tetragonal ordered Ta0.5Nb0.5Co3 [P4/mmm] ([001] axis strained uniaxially by +1.6%) was studied in PW91, where its D(E) averaged from about 0.2 eV below to about 0.2 eV above EF equals 1.074 states/eV per atom. hexagonal AlLi [P-6m2] (lattice parameters set to AlZn values) was studied in DFT-PBE, where its D(E) averaged from about 0.2 eV below to about 0.2 eV above EF equals 0.271 states/eV per atom and its average electron speed at the Fermi level equals 9.508 10⁵ m/s. Within DFT-PBEsol, NiAs-type nickel bismuthide (uniaxial [0001] strain of +2%, laterally clamped) is found to have a D(E) averaged from about 0.2 eV below to about 0.2 eV above EF of 0.649 states/eV per atom, an average electron speed at the Fermi level of 6.205 10⁵ m/s, an E(ε) − E(0) of 3.478 meV atom⁻¹ and an axial stress under uniaxial loading (tensile positive) of 2.854 GPa. Within LAK, trigonal PbTa4C4Sn [P3m1] (lattice parameters set to GeTa4C4Sn values) is found to have a D(E) averaged from about 0.2 eV below to about 0.2 eV above EF of 0.165 states/eV per atom. orthorhombic PtCo2Si6 [Immm] was studied in DFT-PBEsol, where its D(E) averaged from about 0.2 eV below to about 0.2 eV above EF equals 0.300 states/eV per atom. Within r²SCAN+rVV10, AgAu2Sn [Pmm2] (+1.2% uniaxial strain along [010]) is found to have a D(E) averaged from about 0.2 eV below to about 0.2 eV above EF of 0.278 states/eV per atom. Heusler VCo2Sn was studied in DFT (LDA), where its D(E) averaged from about 0.2 eV below to about 0.2 eV above EF equals 0.983 states/eV per atom, its average electron speed at the Fermi level equals 1.623 10⁵ m/s, its spin polarization ratio near the Fermi energy equals 71.30 % and its max. atomic spin moment ms equals 1.067 Bohr magnetons. fcc cobalt was studied in WC, where its D(E) averaged from about 0.2 eV below to about 0.2 eV above EF equals 1.195 states/eV per atom, its average electron speed at the Fermi level equals 3.685 10⁵ m/s, its spin polarization ratio near the Fermi energy equals -73.61 % and its max. atomic spin moment ms equals 1.718 Bohr magnetons. As measured, Co (cubic close-packed (fcc), nanocrystalline, Fm-3m) has an ordered moment of 1.8 μB (film, 21.6 nm, for Co, 300 K, SQUID magnetometry). Within SCAN, cubic V6FeAu [Pm-3] is found to have a D(E) averaged from about 0.2 eV below to about 0.2 eV above EF of 0.949 states/eV per atom. RuSi2 [Fm-3m] was studied in revPBE, where its D(E) averaged from about 0.2 eV below to about 0.2 eV above EF equals 0.789 states/eV per atom. Within LAK, orthorhombic Sn4CSi3 [Pmm2] is found to have a D(E) averaged from about 0.2 eV below to about 0.2 eV above EF of 0.154 states/eV per atom. orthorhombic CoAg [Cmmm] was studied in DFT-PBE, where its D(E) averaged from about 0.2 eV below to about 0.2 eV above EF equals 1.056 states/eV per atom, its average electron speed at the Fermi level equals 3.353 10⁵ m/s, its spin polarization ratio near the Fermi energy equals -73.30 % and its max. atomic spin moment ms equals 1.832 Bohr magnetons. tetragonal TaNb2W4Al [P4/mmm] (biaxial ε∥ = +3.6%, (110) plane) was studied in SCAN, where its D(E) averaged from about 0.2 eV below to about 0.2 eV above EF equals 0.897 states/eV per atom. CdI2-type platinum diselenide (biaxial ε∥ = -2.25%, (0001) plane) was studied in PBE+D3(BJ), where its D(E) averaged from about 0.2 eV below to about 0.2 eV above EF equals 0.238 states/eV per atom, its average electron speed at the Fermi level equals 4.451 10⁵ m/s, its E(ε) − E(0) equals 12.31 meV atom⁻¹ and its average in-plane normal stress (+ tensile, − compressive) equals -4.418 GPa. tetragonal Mn3Ru3Sn2 [P4mm] (lattice parameters set to Mn3Co3Sn2 values) was studied in DFT-PBE, where its D(E) averaged from about 0.2 eV below to about 0.2 eV above EF equals 0.985 states/eV per atom, its spin polarization ratio near the Fermi energy equals 7.33 % and its max. atomic spin moment ms equals 2.430 Bohr magnetons. Within PW91, delta′-NbN [P63/mmc] is found to have a D(E) averaged from about 0.2 eV below to about 0.2 eV above EF of 0.204 states/eV per atom and an average electron speed at the Fermi level of 4.519 10⁵ m/s.